{"compound": "Ti2Ta4Nb", "space_group": "P-1", "method": "r2SCAN", "remark": "metallic, and in good metals electrons carry most of the heat", "bulk over shear modulus": 3.43, "longitudinal sound speed [km/s]": 4.38, "transverse sound speed [km/s]": 2.01, "mean sound speed [km/s]": 2.26, "Debye temperature [K]": 258, "minimum lattice thermal conductivity [W/(m K)]": 0.69}
{"compound": "Mn6Ni16As7", "space_group": "Fm-3m", "method": "r2SCAN", "volume [Å³/atom]": 12.3, "experiment": "volume 12.77 Å³/atom (diffraction)"}
{"compound": "KCuTe", "space_group": "P-6m2", "method": "r2SCAN+rVV10", "theoretical least direct gap with spin-orbit coupling [eV]": 1.00}
{"compound": "Ti8ON7", "space_group": "Fm-3m", "method": "r2SCAN", "mean Bader charge (Ti) [e]": 1.80, "mean Bader charge (O) [e]": -1.45, "mean Bader charge (N) [e]": -1.85}
{"compound": "LaRh2Sb2", "space_group": "P4/nmm", "method": "r2SCAN", "states at the Fermi level per eV per atom of its element (La 5d)": 0.71, "states at the Fermi level per eV per atom of its element (La 4f)": 0.11, "states at the Fermi level per eV per atom of its element (Rh 4d)": 0.58, "states at the Fermi level per eV per atom of its element (Sb 5s)": 0.065, "states at the Fermi level per eV per atom of its element (Sb 5p)": 0.32}
{"compound": "Ni3B", "space_group": "Pnma", "method": "r2SCAN", "interband ε2 (3 eV)": 11, "interband ε2 (5 eV)": 6.9}
{"compound": "C12H13N3O2S", "space_group": "P-1", "method": "r2SCAN+rVV10", "volume [Å³/atom]": 9.4}
{"compound": "C18H10Ca2CuO14", "space_group": "P-1", "method": "HSE06", "sizes of the largest moments within atomic spheres (Cu) [μB]": 0.75}
{"compound": "Mg4Au5Zn", "space_group": "P4/mmm", "method": "r2SCAN", "colour CIELAB (L*)": 94, "colour CIELAB (a*)": -1, "colour CIELAB (b*)": -1, "colour CIELAB (C*)": 1}
{"compound": "MgCo2Al", "space_group": "P4/mmm", "method": "r2SCAN", "mean Bader basin volume (Mg) [Å³]": 5.3, "mean Bader basin volume (Co) [Å³]": 20.1, "mean Bader basin volume (Al) [Å³]": 6.3}
{"compound": "Sc6ZnSb2", "space_group": "P-62m", "method": "r2SCAN", "wavelength (dip in reflectance) [nm]": 460, "reflectance (dip in reflectance) [%]": 35}
{"compound": "ZrTiSnC", "space_group": "P-3m1", "method": "r2SCAN", "colour CIELAB (L*)": 75, "colour CIELAB (a*)": -2, "colour CIELAB (b*)": 1, "colour CIELAB (C*)": 2}
{"compound": "Ba3Np2PuO9", "space_group": "C2/m", "method": "r2SCAN", "electron mass (along c) [m_e]": 40}
{"compound": "RbTl2InCl4", "space_group": "P2/m", "method": "r2SCAN+rVV10", "field gradient Vzz (Rb) [×10²¹ V/m²]": -0.33, "field gradient's asymmetry (Rb)": 0.80, "quadrupole coupling size (Rb) [MHz]": 1.05, "highest NQR line (Rb) [MHz]": 0.580, "field gradient Vzz (In) [×10²¹ V/m²]": -0.24, "field gradient's asymmetry (In)": 0.51}
{"compound": "Ce2NbWN6", "space_group": "P21/c", "method": "r2SCAN", "colour CIELAB (L*)": 71, "colour CIELAB (a*)": -1, "colour CIELAB (b*)": 6, "colour CIELAB (C*)": 6}
{"compound": "CoPuF6", "space_group": "R-3", "method": "r2SCAN+U", "volume [Å³/atom]": 15.3}
{"compound": "TlCdBr2Cl", "space_group": "P4/mmm", "method": "r2SCAN+rVV10", "formation energy [eV/atom]": -1.07}
{"compound": "Ca2HfRh5Si2", "space_group": "P4/mbm", "method": "r2SCAN", "resistivity times mean free path along worst axis [×10⁻¹⁶ Ω m²]": 56.7}
{"compound": "TmRuF7", "space_group": "P21/m", "method": "r2SCAN", "remark": "4f levels left out", "energy above hull [meV/atom]": 0.0, "density [g/cm³]": 5.26, "net moment without 4f moments [μB per formula unit]": 0.00}
{"compound": "MgCd2Se3", "space_group": "Imm2", "method": "r2SCAN+rVV10", "electron density of states mass [m_e]": 0.15, "effective density of conduction states at 300 K [per cm³]": 1.5e+18, "distance to the next conduction band [eV]": 2.72, "hole mass [m_e]": 0.85, "hole density of states mass [m_e]": 1.5, "effective density of valence states at 300 K [per cm³]": 4.7e+19}
{"compound": "KCuZrS3", "space_group": "Cmcm", "method": "r2SCAN", "gap slope with pressure [meV/GPa]": -7.6, "theoretical gap slope with log volume [eV]": 0.30, "theoretical least direct gap slope with log volume [eV]": 0.06, "hydrostatic bulk modulus [GPa]": 39.3}
{"compound": "U(PO4)Cl", "space_group": "Cmcm", "method": "HSE06", "theoretical least direct gap [eV]": 3.12}
{"compound": "CaPd2Zn9", "space_group": "I41/amd", "method": "r2SCAN", "volume [Å³/atom]": 15.8}
{"compound": "Fe2RuGa", "space_group": "F-43m", "method": "r2SCAN", "mean Bader charge (Fe) [e]": 0.26, "mean Bader charge (Ru) [e]": -0.75, "mean Bader charge (Ga) [e]": 0.22}
{"compound": "KBiSnI6", "space_group": "P312", "method": "HSE06", "theoretical least direct gap [eV]": 2.65, "theoretical band gap with spin-orbit coupling [eV]": 1.66, "theoretical least direct gap with spin-orbit coupling [eV]": 1.68}
{"compound": "Ti6Al2N", "space_group": "P-3m1", "method": "r2SCAN", "mean Bader charge (Ti) [e]": 0.78, "mean Bader charge (Al) [e]": -1.35, "mean Bader charge (N) [e]": -1.93}
{"compound": "Au2NiAl", "space_group": "P4mm", "method": "r2SCAN", "theoretical band gap [eV]": 0.00}
{"compound": "Sr16Co2Fe6Mo8O45", "space_group": "P1", "method": "r2SCAN+U", "nearest neighbours (Mo–O) [Å]": 1.84, "nearest neighbours (Fe–O) [Å]": 1.95, "nearest neighbours (Co–O) [Å]": 2.01, "nearest neighbours (Sr–O) [Å]": 2.47}
{"compound": "Pt9In2Sn", "space_group": "P4/mmm", "method": "r2SCAN", "unscreened plasma energy of free electrons [eV]": 3.44, "least unscreened plasma energy over polarisations [eV]": 3.19, "lowest plasmon [eV]": 22.57, "sunlight absorbed by an opaque piece [%]": 39, "daylight through a 10 nm film [%]": 11, "width of hyperbolic range [eV]": 0.00}
{"compound": "LaCuSi", "space_group": "P-6m2", "method": "r2SCAN", "unscreened plasma energy of free electrons [eV]": 2.63, "least unscreened plasma energy over polarisations [eV]": 1.74, "lowest plasmon [eV]": 13.37, "sunlight absorbed by an opaque piece [%]": 50, "daylight through a 10 nm film [%]": 35, "width of hyperbolic range [eV]": 0.00}
{"compound": "VRhPt2", "space_group": "P4/mmm", "method": "r2SCAN", "field gradient Vzz (V) [×10²¹ V/m²]": -1.67, "field gradient's asymmetry (V)": 0.00, "quadrupole coupling size (V) [MHz]": 2.11, "highest NQR line (V) [MHz]": 0.451, "field gradient Vzz (Rh) [×10²¹ V/m²]": -2.71, "field gradient's asymmetry (Rh)": 0.00}
{"compound": "Cu2(SeO3)2·H2O", "space_group": "P21/c", "method": "r2SCAN", "volume [Å³/atom]": 11.9, "experiment": "volume 11.85 Å³/atom (diffraction)"}